Calculated properties

Task: estimate the EAM (force field) result for Ru (+0.75% uniaxial strain along [11-20]).
Answer: cell volume per atom 13.7 Å³ per atom
Measurements on unstrained Ru (P63/mmc) find a volume of 13.55 Å³/atom (diffraction).

Task: estimate the DFT (PBEsol) result for the tungsten tantalum carbide W$_{2}$Ta$_{2}$C$_{3}$ in C2/m.
Answer: electronic density of states near the Fermi level (within about 0.2 eV) 0.334 states/eV per atom, shear modulus (VRH average) 172.8 GPa, VRH-averaged elastic modulus E 438.4 GPa, ν$_{H}$ 0.269, longitudinal wave velocity of the polycrystalline aggregate 5.905 km s⁻¹ and shear sound speed (polycrystalline) 3.320 km s⁻¹

Q: What does PET-MAD-S 1.6 (machine-learned potential) give for Ti15Al6Bi2As in Fmmm?
A: The frequency of the lowest Γ-point optical mode (negative values denote imaginary frequencies) is 62.77 cm⁻¹.

Q: What does sX-LDA give for Na$_{4}$Tl$_{4}$As$_{3}$P in P1?
A: The computed bandgap energy is 0.00 eV.

Q: What does HSE06+D3 give for Sn3SiS4Se4 in P2/m (+1.5% biaxial strain in the (100) plane, other dimensions held)?
A: The computed lowest direct band-gap energy E$_{dir}$ is 1.759 eV, the strain energy is 5.186 meV atom⁻¹ and the mean in-plane stress σ$_{∥}$ (positive = tensile) is 2.274 GPa.

Task: estimate the DFT (PBEsol) result for Co3GaAl2In in C2/m.
Answer: minimum first-shell distance around Ga 2.444 Å and longest Ga bond length in the first coordination shell 2.520 Å

Q: What does HSE06 hybrid DFT give for ordered W$_{0.5}$Mo$_{0.5}$ in Fd-3m?
A: The computed bandgap energy is 0.00 eV.

Q: What does r2SCAN meta-GGA give for ordered Mg$_{0.5}$Cd$_{0.5}$O in P4/mmm?
A: The computed lowest direct band-gap energy E$_{dir}$ is 2.723 eV.

Q: What does HSE06+D3 give for C$_{16}$H$_{4}$Cl$_{4}$N$_{4}$ in P-1?
A: The computed lowest direct band-gap energy E$_{dir}$ is 2.383 eV.

Task: estimate the DFT (PBEsol) result for WTeO$_{6}$ in P4/mmm.
Answer: computed bandgap energy 0.00 eV

Q: What does rVV10 give for CS$_{14}$ in R-3m (at 4.5 GPa)?
A: The cell volume per atom is 21.1 Å³ per atom.
In the lab, CS14 (R-3m) at ambient pressure shows a volume of 25.30 Å³/atom (diffraction).

Q: What does AM05 give for zinc-blende CdSe in F-43m (+2.4% biaxial strain in the (110) plane)?
A: The harmonic mean of the directional hole effective masses is 0.133 m_e, the strain energy is 7.863 meV atom⁻¹ and the mean in-plane stress σ$_{∥}$ (positive = tensile) is 1.861 GPa.
Measurements on unstrained CdSe (P63mc) find a hole mass of 0.6 m_e.